TiCoPtAl (#47) by MACE-MPA-0 (machine-learned potential) => shear modulus (Hill average) 62.95 GPa, Young's modulus (Hill average) 169.7 GPa, Poisson's ratio (Hill average) 0.348, longitudinal speed of sound in a polycrystal 5.234 km/s, transverse speed of sound in a polycrystal 2.527 km/s, elastic Debye temperature 352.1 K
TiSiO4 (Cmmm) by DFT-LDA => transverse speed of sound in a polycrystal 5.972 km/s, elastic Debye temperature 953.2 K
Li4In2GaAs (#166) by WC (remark: doubtful) => density of states within about 0.2 eV of the Fermi level 0.307 states/eV per atom
Co6GeSi5 (#25) by LAK => density of states within about 0.4 eV of the Fermi level 0.394 states/eV per atom, spin polarisation near the Fermi level -38.08 %, largest spin moment on one atom 0.824 μB
cubic Sr2NiMoO6, [001]–[110] shear strain: +4.5% by PET-OMat-S (machine-learned potential) => energy relative to the unstrained cell -0.658 meV/atom, shear stress 3.319 GPa
Cs2CdSe2O6 (#166), -1.5% biaxial strain parallel to (10-10) by DFT-LDA => strain normal to the (10-10) plane 1.213 %
Al6PAs3Sb2 (P3m1), at 6 GPa by PET-OMat-S (machine-learned potential) => volume 23.2 Å³/atom
GaAl2BN4 (#25), under an applied pressure of 2 GPa by rev-vdW-DF2 => calculated band gap 1.87 eV
Mo3ReS5Se3 (#156), uniaxial strain ε = +2.4% along [11-20] by r2SCAN+rVV10 => density of states within about 0.4 eV of the Fermi level 0.297 states/eV per atom
Ga6Al2NP7 (#6), under biaxial strain of +1.6% in the (100) plane, other dimensions fixed by GGA-PBE => mean electron mass 0.12 m_e
Pb3Si (#115) by GGA-PBEsol => elastic constant C13 32.41 GPa, elastic constant C33 47.64 GPa, elastic constant C44 9.09 GPa, Poisson's ratio (Hill average) 0.387, longitudinal speed of sound in a polycrystal 2.528 km/s, transverse speed of sound in a polycrystal 1.084 km/s
ScCu2InO4 (#164), +1% biaxial strain parallel to (0001) by GGA-PBEsol => lattice constant a 3.285 Å, lattice constant c 11.34 Å, density 5.495 g/cm³, mean distance to the nearest neighbour 1.896 Å, shortest distance from Sc to its first shell of neighbours 2.132 Å, longest distance from Sc to its first shell of neighbours 2.132 Å
Y3AlO6 (#146), uniaxial strain ε = -3.6% along [11-20] by GGA-PBEsol => mean electron mass 0.54 m_e
ReBiO4 (#63), uniaxial strain ε = -1% along [001] by DFT-LDA => longest distance from Re to its first shell of neighbours 2.009 Å, mean transverse strain 0.259 %
AgNi3In2 (P-6m2) by r²SCAN => density of states within about 0.2 eV of the Fermi level 0.551 states/eV per atom
MgZnZr4O10 (#38) by GGA-PBE => volume 13.8 Å³/atom
HfTaTiO6 (#44) by r²SCAN => energy of formation -3.25 eV/atom
In6P5As (Cm) by r²SCAN => density 4.859 g/cm³, mean distance to the nearest neighbour 2.562 Å, lattice constant a 18.29 Å, lattice constant b 4.199 Å, lattice constant c 8.398 Å, β of the conventional cell 103.3 °
Er2CoGa8 (P4/mmm) by GGA-PBE => energy of formation -0.48 eV/atom
V2N (#141) by GGA-PBEsol => energy of formation -1.03 eV/atom; vs measured: V2N (P-31m): formation enthalpy = -264.5 kJ/mol (298 K)
MgZn3O4 (Cm), -1.2% biaxial strain in the (100) plane by MACE-MPA-0 (machine-learned potential) => volume 12.2 Å³/atom
fluorite CaF2 by GGA-PBE (remark: without LO-TO splitting) => top optical phonon 306 cm-1; vs measured: highest zone-centre phonon = 320 cm⁻¹ (fluorite, Raman spectroscopy)
LaAlTa2Se8 (#5) by GGA-PBE => energy of formation -0.84 eV/atom
TiGe3O8 (#71), at the lattice parameters of TiSi3O8 by HSE => calculated smallest direct gap 3.989 eV
K2ClBr (R-3m), +1% biaxial strain in the (0001) plane, other dimensions held by GW (G0W0@PBE) => calculated band gap 7.25 eV
WMo4S10 (#8) by PET-OMat-S+D3(BJ) (machine-learned potential) => volume 17.5 Å³/atom
Hg2AsBr (#160) by DFT-LDA => energy of formation -0.21 eV/atom
La4LuSc3O12 (P-1), +1% uniaxial strain along [001] by r²SCAN => calculated band gap 4.37 eV
zinc-blende SiGe by GW (G0W0@PBE) => calculated smallest direct gap 2.138 eV
GaAlN2 (Cm) by GGA-PBEsol => energy of formation -1.07 eV/atom
Tl3AsS3 (#160) by HSE => calculated smallest direct gap 1.234 eV
CdSn2Zn3O6 (#25), under an applied pressure of 6 GPa by revPBE+D3(BJ) => volume 12.5 Å³/atom